DFT results

Calculations on niobium(III) nitride (I41md, no. 109) with HSEsol yield a theoretical band gap E_g of 0.85 eV. When NbN (δ, cubic, Fm-3m) is measured, the band gap is 0 eV (a metal, no gap). With SevenNet-l3i5 (machine-learned potential), we obtain for alpha-elemental tantalum (+1.6% [110] uniaxial strain) an E_strained − E_unstrained of 0.720 meV per atom and an axial stress under uniaxial loading (tensile positive) of 0.754 GPa. With PBEsol, we obtain for SnHfSi2O8 (Pm, no. 6) a direction-averaged hole mass m_h (harmonic mean) of 1.674 m_e. Calculations on a nanosheet of WMoSe4 (biaxial in-plane strain ε = -1.6%) with PBE (remark: doubtful) yield a m_e* of 0.67 m_e. Calculations on a nanosheet of SnIn2Te4 with HSE06 (remark: doubtful: this k-mesh is coarse for a metal) yield a work function of 5.32 eV. Calculations on NbHf3O8 (P2/m) with PBEsol (remark: doubtful) yield a DOS within ~0.4 eV of E_F of 0.271 states/eV per atom. Calculations on Nb2S3Se (P-6m2, no. 187) (P-6m2 ordered phase, 15% dissimilar pairs) with GFN1-xTB (tight binding) yield a volume of 16.4 A^3/atom. With optB88-vdW, we obtain for Re2HgGa (P4/mmm, no. 123) (remark: doubtful: it includes the strain energy of another functional's geometry) a formation enthalpy of 0.67 eV per atom. Calculations on MgCd2Zn3O6 (Cm) (+3% uniaxial strain along [001]) with MACE-MPA-0 (machine-learned potential) yield a volume of 13.9 A^3/atom. Calculations on Li4Nb3Mn3Te2O16 (Cm, no. 8) (+2.4% [010] uniaxial strain) with r2SCAN (remark: not the ground state) yield a magnetic moment of 0.50 μ_B/atom. With PET-OMAD-S+D3(BJ) (machine-learned potential), we obtain for germanium(IV) oxide (Pccn, no. 56) ((001) biaxial strain, ε = +1.5%) an E_strained − E_unstrained of 2.577 meV per atom and an avg. in-plane stress (+ = tension) of 1.824 GPa. With PBEsol, we obtain for Hg5SeTe4 (Cm, no. 8) ((001) biaxial strain, ε = +0.5%) an E_strained − E_unstrained of 0.252 meV per atom and an avg. in-plane stress (+ = tension) of 0.245 GPa. Calculations on Cd6S2SeTe3 (Cm, no. 8) with Stillinger-Weber (force field) yield a volume of 29.6 A^3/atom. Calculations on zincblende indium monoantimonide (+2% [110] uniaxial strain) with WC yield a volume of 34.6 A^3/atom. In the lab, unstrained InSb (F-43m) shows a volume of 33.98 Å³/atom (diffraction). With PET-OMat-S+D3(BJ) (machine-learned potential), we obtain for tin(II) oxide (Pmn21, no. 31) a volume of 18.1 A^3/atom. When SnO (P4/nmm) is measured, the volume is 18.13 Å³/atom (296 K, diffraction). Calculations on Ca4P2O (I4/mmm, no. 139) with HSE06@PBE yield a theoretical band gap E_g of 2.24 eV.